Crystal & Symmetry & System & Functional & Result & experiment \\
\hline
CoMnO(AsO4) & C2/c & - & r2SCAN+U & current spin polarization along the optimal direction 0.0 %; max. AM spin splitting 0.00 eV; average altermagnetic spin splitting 0.000 eV; E(lowest non-altermagnetic order) − E(lowest altermagnetic order) -11.6 meV per magnetic atom & - \\
BaCaHf2O6 & Pmc21 & - & DFT (r2SCAN) & magnetization M 0.0 Bohr magnetons per atom & - \\
vacancy-ordered double perovskite Rb2PdCl6 & - & - & r2SCAN+rVV10 & E_form -1.5 eV per atom & - \\
Eu3S2F4 & I4/mmm & - & DFT (r2SCAN) & bulk modulus B_0 88 GPa & - \\
FeO & Pm-3n & - & r2SCAN+U & E_form -1.3 eV per atom & FeO (Fm-3m): formation enthalpy -272 kJ/mol (powder, tabulated thermochemical value) \\
Li2Ba6Cd2S9 & P3m1 & - & r2SCAN+rVV10 & magnetization M 0.0 Bohr magnetons per atom & - \\
Sc2FeRh4AlB2 & P4/mbm & - & DFT (r2SCAN) & E_form -0.9 eV per atom & - \\
Rb2TlAlF6 & F-43m & - & DD-r2SCANH with spin-orbit coupling & calculated band gap 8.9 eV & - \\
CsCdBr3 & Pnma & - & HSEsol & E_form -1.4 eV per atom & CsCdBr3 (P63/mmc): formation enthalpy -743 kJ/mol (powder, 298.1 K, solution calorimetry) \\
AcCoO3 & R-3c & - & r2SCAN+U & magnetization M 0.4 Bohr magnetons per atom & - \\
AgAuF5 & C2/c & - & DFT (r2SCAN) & magnetization M 0.0 Bohr magnetons per atom & - \\
Hf2Mo2I5Cl9 & P1 & - & r2SCAN+U & crystal density 3.89 g/cm3 & - \\
LaCu5Ga3 & Cmcm & - & DFT (r2SCAN) & atomic volume 16 Å³/atom & - \\
Mn2ScO5 & Cmcm & - & DFT (r2SCAN) & magnetization M 0.0 Bohr magnetons per atom & - \\
Lu3O4I & R-3m & - & hybrid DFT (HSE06) & calculated minimum vertical gap between the valence and conduction bands 3.46 eV & - \\
ScCo3BeB & P6/mmm & spin polarization neglected & DFT (r2SCAN) & crystal density 6.28 g/cm3; cohesive energy (E_coh) 5.01 eV per atom; D(E_F) 0.789 per eV per atom & - \\
ScRe3Si8 & P4/mmm & - & DFT (r2SCAN) & magnetization M 0.0 Bohr magnetons per atom & - \\
Sm30O44(O2) & C2/m & - & DFT (r2SCAN) & atomic volume 15 Å³/atom & - \\
ThFe8Al4 & I4/mmm & - & DFT-PBE & crystal density 7.17 g/cm3; energy relative to competing phases 3 meV per atom; cohesive energy (E_coh) 4.81 eV per atom; D(E_F) 0.97 per eV per atom & - \\
CsRhO2 & C2/m & - & DFT (r2SCAN) & calculated band gap 0.1 eV & - \\
LiAu2Cl3 & C2221 & - & hybrid DFT (HSE06) & magnetization M 0.0 Bohr magnetons per atom & - \\
BaPtSn3 & I4mm & - & DFT-PBEsol & ω_log 10.2 meV; electron–phonon coupling constant times mean square phonon energy 48 meV² & - \\
TlYSe2 & R-3m & - & r2SCAN+rVV10 & E_form -1.6 eV per atom & - \\
BaMnPdAs2 & P4/mmm & - & DFT (r2SCAN) & largest atomic magnetic moment 3.99 Bohr magnetons; volume magnetization μ_0M 0.00 T; abs(P(E_F)) 0.0 %; FM stabilisation energy against the most favourable competing order -392 meV per magnetic atom & - \\